Simulation summary

Crystal  Symmetry  Case  observed  Method  Remark  Result
rhombohedral TiBiAl2O6  #155  -  -  r2SCAN meta-GGA  -  calculated band gap 0.00 eV
hexagonal HgS  #186  -0.5% (10-10) biaxial strain  -  Stillinger-Weber (force field)  -  energy relative to the unstrained cell 0.408 meV/atom; mean in-plane stress, positive in tension -0.509 GPa
monoclinic SnSi3CGe3  #8  -  -  DFT (PBEsol)  -  lattice constant a 7.678 Å; lattice constant b 7.612 Å; lattice constant c 6.499 Å; density 4.633 g/cm³; mean distance to the nearest neighbour 2.142 Å; β of the conventional cell 125.2 °
hexagonal GaP  #186  at the lattice parameters of GaAs  GaP (wurtzite, P63mc): band gap 2.13 eV (nanostructure, 4 K)  DFT (PBE)  -  calculated band gap 0.92 eV
rhombohedral YAl3O6  #148  -  -  MACE-MPA-0+D3(BJ) (machine-learned potential)  -  elastic constant C44 64.57 GPa
Ge3Si7  R3m  on the lattice of Sn3Si7  -  r2SCAN meta-GGA  -  mean distance to the nearest neighbour 2.492 Å; mean distance from the Ge site to its 4 nearest neighbours 2.519 Å
cubic NaMnF3  #221  -  -  DFT (PBEsol)  -  electron effective mass 0.55 m_e
cubic ordered Al0.75In0.25N  #221  under an applied pressure of 3 GPa  -  DFT-LDA  -  volume 9.3 Å³/atom
3R-MoS2  #160  -  MoS2 (phase not stated): Young's modulus 270 GPa (2D material)  PBE+D3(BJ)  -  shear modulus (Hill average) 46.23 GPa; Young's modulus (Hill average) 111.4 GPa; elastic constant C11 234.0 GPa; elastic constant C12 57.23 GPa; elastic constant C13 15.50 GPa
monoclinic InSe  -  -  InSe (hexagonal layered): smallest direct gap 1.4 eV  optB88-vdW  -  calculated smallest direct gap 1.037 eV
orthorhombic Tb2MnS4  #36  -  -  DFT (PBE)  -  formation energy -1.90 eV/atom
trigonal Au2AgIn2  #156  +1.5% (0001) biaxial strain  -  PBE+D3(BJ)  -  strain normal to the (0001) plane -1.564 %
wurtzite InAs  -  under an applied pressure of 2 GPa  InAs (F-43m) at ambient pressure: volume 27.79 Å³/atom (diffraction)  DFT (PBE)  -  volume 28.5 Å³/atom
monoclinic HfO2  P21/c  +1.6% uniaxial strain along [010]  -  r2SCAN meta-GGA  -  hole mass (harmonic mean over directions) 2.728 m_e
Ir2NiCu3  P-3m1  -  -  MACE-MPA-0 (machine-learned potential)  -  elastic constant C44 68.16 GPa; Poisson's ratio (Hill average) 0.322; longitudinal speed of sound in a polycrystal 4.788 km/s; transverse speed of sound in a polycrystal 2.455 km/s; elastic Debye temperature 349.2 K
monoclinic YCu2InO4  #12  at the lattice parameters of ScCu2InO4  -  DFT-LDA  doubtful  hole mass (harmonic mean over directions) 3.659 m_e
cubic RuTi  #221  at the lattice parameters of RuZr  -  DFT (PBEsol)  -  density of states within about 0.2 eV of the Fermi level 0.287 states/eV per atom; mean Fermi velocity 5.202 10⁵ m/s
W3VS7Se  P3m1  +2% biaxial strain in the (0001) plane  -  r²SCAN+rVV10  -  magnetic moment 0.08 μB/atom
BiTaSe4  I41/amd  -  -  PET-MAD-S 1.6 (machine-learned potential)  -  volume 52.6 Å³/atom
AlB2-type HfB2  -  -  density 11.2 g/cm³ (ceramic, bulk density), a = 3.142, c = 3.477 Å (AlB2 type)  r2SCAN meta-GGA  -  density 11.23 g/cm³; mean distance to the nearest neighbour 2.043 Å; lattice constant a 3.133 Å; lattice constant c 3.478 Å; mean distance from the Hf site to its 12 nearest neighbours 2.509 Å
sphalerite-type CdTe  -  +2% (111) biaxial strain  unstrained CdTe (F-43m): volume 34.01 Å³/atom (diffraction)  CHGNet 0.3.0+D3(BJ) (machine-learned potential)  -  volume 34.5 Å³/atom
rhombohedral PbCdSeTe  #160  uniaxial strain ε = -0.8% along [0001]  -  PBEsol0  -  calculated smallest direct gap 1.794 eV
orthorhombic Sr2SbNbO6  #38  -  -  DFT (PBE)  doubtful: it includes the strain energy of another functional's geometry  formation energy -2.42 eV/atom
WS2  P63/mmc  -0.5% biaxial strain in the (0001) plane  unstrained WS2 (3R, R3m): electronic permittivity 6.8 (along c, from reflectance at 0.83 um, at liquid-nitrogen temperature)  PBE+D3(BJ)  -  lowest optical phonon at the zone centre (negative if imaginary) 30.52 cm⁻¹; mean electronic relative permittivity 11.57
trigonal ordered Sc0.5Ga0.5N  #156  +3% (11-20) biaxial strain  -  DFT (PBEsol)  -  lattice constant a 3.416 Å; lattice constant c 5.392 Å; density 4.472 g/cm³; mean distance to the nearest neighbour 2.002 Å; shortest distance from Ga to its first shell of neighbours 1.969 Å; longest distance from Ga to its first shell of neighbours 2.066 Å
tetragonal MgTiO3  #99  under an applied pressure of 2.5 GPa  MgTiO3 (R-3) at ambient pressure: band gap 3.7 eV (298 K)  WC  -  calculated smallest direct gap 3.129 eV
orthorhombic VWTi2O8  #47  -  -  DFT (PBEsol)  doubtful: differences from other cells or methods may come from unequal k-meshes, smearings or other settings  largest spin moment on one atom 0.848 μB
tetragonal ZnNb2Se6  #136  under an applied pressure of 4 GPa  -  DFT (PBE)  -  change in volume -5.045 %
rhombohedral Sc2O3  #160  uniaxial strain ε = -1% along [1-100]  unstrained Sc2O3 (cubic, Ia-3): band gap 6.0 eV  DFT (PBEsol)  -  calculated band gap 2.93 eV
HfTiO4  Pc  -  -  revPBE  doubtful  hole mass (harmonic mean over directions) 2.876 m_e
LiInSe2  P-4m2  -  -  optB88-vdW  -  elastic constant C13 27.28 GPa; elastic constant C33 41.50 GPa; elastic constant C44 18.89 GPa; Poisson's ratio (Hill average) 0.316; longitudinal speed of sound in a polycrystal 3.536 km/s; transverse speed of sound in a polycrystal 1.835 km/s
rhombohedral Ga2AlN3  #146  -  Ga2AlN3 (alloy, P63mc): band gap 4.09 eV (film, photoluminescence peak)  HSE06@PBE  -  calculated band gap 3.93 eV